First-principles data

PET-OMat-S (machine-learned potential) predicts that InNbTaC (112̄0) in P6̄m2 (thickness t = 7.9 Å) has a surface energy of 2.19 J/m^2.
OFR2 gives Pt₄Ru₅ in I4/mmm a D(E) averaged from about 0.2 eV below to about 0.2 eV above E_F of 0.897 states/eV per atom.
optB88-vdW gives Ga₂AlZn₃Ir₆ in Cmmm a computed energy gap of 0.00 eV.
B3LYP predicts that Cs6BiSbTe6 in R3m has a computed energy gap of 2.22 eV.
r2SCAN meta-GGA gives GdCu2Si2 in I4/mmm a D(E) averaged from about 0.2 eV below to about 0.2 eV above E_F of 0.230 states/eV per atom, a spin polarisation in the vicinity of the Fermi level of -2.83 % and a largest local spin magnetic moment μ_spin of 6.810 μ_B. When GdCu2Si2 (I4/mmm) is measured, the ordered moment is 7.2 μB (polycrystal, for Gd, 2 K, neutron powder diffraction).
HSE06 hybrid DFT predicts that the (110) surface of Ca2V2O7 in C2/m (11.2 Å film) has an average nearest-neighbor distance of 1.796 Å, a z_max − z_min of the slab's atomic positions of 10.13 Å and a shortest interatomic contact of 1.660 Å.
r2SCAN meta-GGA gives Th₂Ge (101) in I4/mcm (thickness t = 11.6 Å) a surface energy of 1.36 J/m^2.
HSE06 hybrid DFT predicts that Y substituting for Ba in BaRh3Ge2 in P6/mmm (1 in 6) has a D(E) averaged from about 0.4 eV below to about 0.4 eV above E_F of 0.266 states/eV per atom.
rSCAN predicts that a nanosheet of PtNbS₂Te₂ has a computed energy gap of 0.00 eV.
r2SCAN meta-GGA gives zinc on the nickel site (Zn_Ni) (site 1 of 2) in trilayer nickelate La438 (substitution level 1/6) a D(E) averaged from about 0.4 eV below to about 0.4 eV above E_F of 0.101 states/eV per atom, a spin polarisation in the vicinity of the Fermi level of 25.13 %, a total spin magnetic moment of the cell of 3.99 μ_B and a largest local spin magnetic moment μ_spin of 0.885 μ_B.
BEEF-vdW gives Cu₃RhCo₂Zr₃Si₆ in F222 (remark: doubtful: it includes the strain energy of another functional's geometry) a formation energy of -0.61 eV/atom.
PET-MAD-S 1.6 (machine-learned potential) predicts that Pd₃Ag₅Pt₂Nb₂ in Cm has a formation energy of -0.15 eV/atom.